DFT results

Within DFT (PBEsol), TiNbSi<sub>4</sub> (space group Amm2) is found to have an atomic volume of 14.3 A^3/atom.
Within DFT (PBEsol), Ag4Sb4Se7S (space group R3m) is found to have an atomic volume of 22.5 A^3/atom.
Within DFT (PBEsol), AgGaSeTe (space group Cc) is found to have an atomic volume of 27.0 A^3/atom.
In<sub>2</sub>Al<sub>3</sub>P<sub>2</sub>As<sub>3</sub> (space group R3m) was studied in DFT (PBE), where its atomic volume equals 24.6 A^3/atom.
Within r2SCAN meta-GGA, WMo<sub>2</sub> (space group P-3m1) is found to have an atomic volume of 15.8 A^3/atom.
Within PBE+D3(BJ), Zn<sub>2</sub>SSe (space group P-4m2) is found to have an atomic volume of 21.2 A^3/atom.
Within DFT (PBEsol), SnGeSi<sub>6</sub>O<sub>16</sub> (space group C2) is found to have an atomic volume of 15.4 A^3/atom.
Within DFT (PBEsol), Ba3SrAl2Nb2O12 (space group I4mm) is found to have an atomic volume of 12.5 A^3/atom.
Within DFT (PBEsol), RuNiSi<sub>2</sub> (space group P2<sub>1</sub>) is found to have an atomic volume of 12.0 A^3/atom.
Ga<sub>2</sub>HfMoO<sub>8</sub> (space group Cm) was studied in PET-OMat-S+D3(BJ) (machine-learned potential), where its atomic volume equals 12.8 A^3/atom.
RuCoCu<sub>2</sub> (space group P3m1) was studied in DFT (PBEsol), where its atomic volume equals 11.8 A^3/atom.
rock-salt LuS was studied in MACE-MPA-0 (machine-learned potential), where its atomic volume equals 19.7 A^3/atom. Experimentally, it has a volume of 19.12 Å³/atom (diffraction).
Within PBE+D3(BJ), Al<sub>3</sub>GaAs<sub>4</sub> (space group P-43m) is found to have an atomic volume of 23.2 A^3/atom.
Mg3CdZn4O8 (space group P3m1) was studied in MACE-MPA-0+D3(BJ) (machine-learned potential), where its atomic volume equals 12.5 A^3/atom.
bcc Cr was studied in rev-vdW-DF2, where its atomic volume equals 11.2 A^3/atom. As measured, it has a volume of 11.99 Å³/atom (diffraction).
zinc-blende InAs (space group F-43m) was studied in PBE+D3(BJ), where its atomic volume equals 28.8 A^3/atom. When it is measured, the volume is 27.79 Å³/atom (diffraction).
Within PET-MAD-S 1.6 (machine-learned potential), CoNiGe<sub>2</sub> (space group Pmc2<sub>1</sub>) is found to have an atomic volume of 13.1 A^3/atom.
Within MACE-MPA-0 (machine-learned potential), TaTi<sub>3</sub>Zn<sub>2</sub>Si<sub>2</sub> (space group Fmm2) is found to have an atomic volume of 15.0 A^3/atom.
Within DFT-LDA, AlB<sub>2</sub>N<sub>3</sub> (space group Cm) is found to have an atomic volume of 8.4 A^3/atom.
Within DFT-LDA, InVO4 (space group Cmcm) is found to have an atomic volume of 13.0 A^3/atom. Experiment gives it a volume of 13.53 Å³/atom (diffraction).
Within r²SCAN+rVV10, MoCrSi<sub>4</sub> (space group C2/m) is found to have an atomic volume of 12.5 A^3/atom.
HfMoP<sub>2</sub> (space group Imm2) was studied in DFT (PBEsol), where its atomic volume equals 15.7 A^3/atom.
Within PET-OMAD-S (machine-learned potential), tetragonal SiS<sub>2</sub> (space group I-42d) is found to have an atomic volume of 21.8 A^3/atom. As measured, it has a volume of 21.34 Å³/atom (diffraction).
Within PET-MAD-S 1.6 (machine-learned potential), YSi2 (space group P6/mmm) is found to have an atomic volume of 19.2 A^3/atom. Measurements on it find a volume of 17.71 Å³/atom (diffraction).